Simulation summary

1. YNbCu2Si4 in P4mm: optB88-vdW density of electronic states g(E) within roughly 0.2 eV on either side of the Fermi level 0.313 states/eV per atom
2. AlB2-type TiB2: SevenNet-0 (machine-learned potential) G_H 138.3 GPa, Hill-averaged Young's modulus 351.7 GPa, single-crystal elastic constant C11 464.2 GPa, single-crystal elastic constant C12 210.3 GPa, single-crystal elastic constant C13 151.2 GPa, single-crystal elastic constant C33 382.3 GPa [experiment: shear modulus = 255 GPa (polycrystal, 293 K, evaluated trend of published measurements), Young's modulus = 565 GPa (polycrystal, 293 K, evaluated trend of published measurements), C11 = 690 GPa (single crystal), C12 = 48.98 GPa (single crystal, 300 K), C13 = 95.25 GPa (single crystal, 300 K), C33 = 432 GPa (single crystal, dynamic resonance)]
3. Ta4Ti3C7 in Cm, -3% biaxial strain in the (001) plane: SevenNet-0 (machine-learned potential) strain energy E_s 28.83 meV/atom, avg. in-plane stress (+ = tension) -14.92 GPa
4. CoC2N2S2, 2D sheet, uniaxial strain ε_yy = +6%, y in-plane and ⊥ shortest lattice vector: r2SCAN (remark: doubtful) strain energy E_s 24.20 meV/atom, uniaxial stress as force per unit width (positive for tension) 4.799 N/m
5. Sm2VW3 in P63/mmc: PBE unit-cell parameter a 5.522 angstrom, lattice parameter c 9.124 angstrom
6. TiNiGePb in Pmn21: r2SCAN atomic volume 18.4 Å³/atom
7. rock-salt ZrC: LDA Fermi-level density of states 0.148 states/eV per atom
8. wurtzite MgO, at the lattice parameters of ZnO: LDA electron band mass 0.33 m_0